Crystal, Symmetry, Case, expt., Theory, Remark, Result
cadmium oxide (CdO), "Fm-3m, #225", -, -, LDA, doubtful, density of states within about 0.4 eV of the Fermi level 0.052 states/eV per atom
NiSi, P63/mmc, started as wurtzite, NiSi (Pnma): formation enthalpy = -89.6 kJ/mol (298 K), PBEsol, -, formation energy -0.02 eV per atom
As4P3I3, -, sheet, -, HSE06@PBE, -, computed band gap 0.60 eV
Ge4SnS3Te2, I4mm, -, -, PET-OMat-S (machine-learned potential), without LO-TO splitting, highest zone-center phonon 281 cm⁻¹
Zr2N2S, P63/mmc, -3% uniaxial strain along [1-100], -, r2SCAN, -, electron effective mass 0.42 electron masses
Ti4C3N, "R-3m, #166", +1.5% biaxial strain in the (0001) plane, -, PBE, -, strain normal to the (0001) plane -0.709 %
Li2NbBiO6, "R3, #146", -, -, SevenNet-l3i5 (machine-learned potential), without LO-TO splitting, highest zone-center phonon 687 cm⁻¹
Co3AlC, "Pm-3m, #221", on the lattice of Co3SnC, -, PBE, -, magnetic moment 0.41 μB per atom
Sr4Fe2O7, "Cmce, #64", -, -, PBE+U, -, largest spin moment on one atom 4.140 μB
CuAu-ordered InGaSb2, -, -, -, MACE-MPA-0+D3(BJ) (machine-learned potential), -, formation energy -0.07 eV per atom
ZrMoS4, "P-6m2, #187", -, -, rev-vdW-DF2, -, volume 19.9 Å³ per atom
zinc-blende GaN, F-43m, -, "Knoop hardness = 17.95 GPa (zincblende); GaN (F-43m): Young's modulus = 293 GPa (film, Berkovich nanoindentation); GaN (P63mc): shear modulus = 123 GPa (isotropic average of measured elastic constants), Poisson's ratio = 0.18 (single crystal, 298 K); GaN (wurtzite, P63mc): longitudinal speed of sound = 8 km/s", PBEsol, -, energy relative to the wurtzite structure 7.35 meV/atom; shear modulus (Hill average) 103.7 GPa; Young's modulus (Hill average) 262.1 GPa; Poisson's ratio (Hill average) 0.264; Vickers hardness (empirical estimate) 15.66 GPa; longitudinal speed of sound in a polycrystal 7.328 km/s
SnSi5, P3m1, on the lattice of GeSi5, -, PBEsol, -, bulk modulus 110 GPa
SnGe, "P63/mmc, #194", -, -, r2SCAN, -, bulk modulus 57 GPa
Ge3HfO8, Immm, +0.75% uniaxial strain along [010], -, PBEsol, -, lattice constant a 5.945 Å; lattice constant b 6.392 Å; lattice constant c 6.490 Å; density 7.061 g/cm³; mean distance to the nearest neighbour 1.911 Å; shortest distance from O to its first shell of neighbours 1.885 Å
W3MoSe6Te2, "P3m1, #156", "+1.5% biaxial strain in the (0001) plane, other dimensions held", -, PBE+D3(BJ), -, mean distance to the nearest neighbour 2.579 Å; shortest distance from W to its first shell of neighbours 2.549 Å; longest distance from W to its first shell of neighbours 2.716 Å
Mn5Se8, "C2/m, #12", -, -, HSEsol, -, computed band gap 0.00 eV
antiperovskite La3PbC, -, -, -, PBEsol, -, density of states within about 0.2 eV of the Fermi level 0.532 states/eV per atom
ZrGeO4, Pmmn, -, -, PBE, -, computed band gap 1.12 eV
AlBN2, "P3m1, #156", -1.6% biaxial strain in the (0001) plane, -, PBEsol, -, volume 8.0 Å³ per atom
MoSSe, "P-3m1, #164", -, -, GW (G₀W₀@PBE), doubtful, computed smallest direct gap 2.015 eV
diplatinum silicide (Pt2Si), "Pnma, #62", -, -, PBEsol, -, density of states within about 0.4 eV of the Fermi level 0.151 states/eV per atom
hcp cobalt, "P63/mmc, #194", +2.4% biaxial strain in the (0001) plane, unstrained Co (P63/mmc): volume = 11.07 Å³/atom (diffraction), MEAM (force field), -, volume 11.4 Å³ per atom
WMoS4, "P-3m1, #164", +0.5% biaxial strain in the (0001) plane, -, PBE+D3(BJ), -, lattice constant a 3.168 Å; lattice constant c 24.19 Å; density 6.447 g/cm³; mean distance to the nearest neighbour 2.407 Å; shortest distance from W to its first shell of neighbours 2.410 Å; longest distance from W to its first shell of neighbours 2.410 Å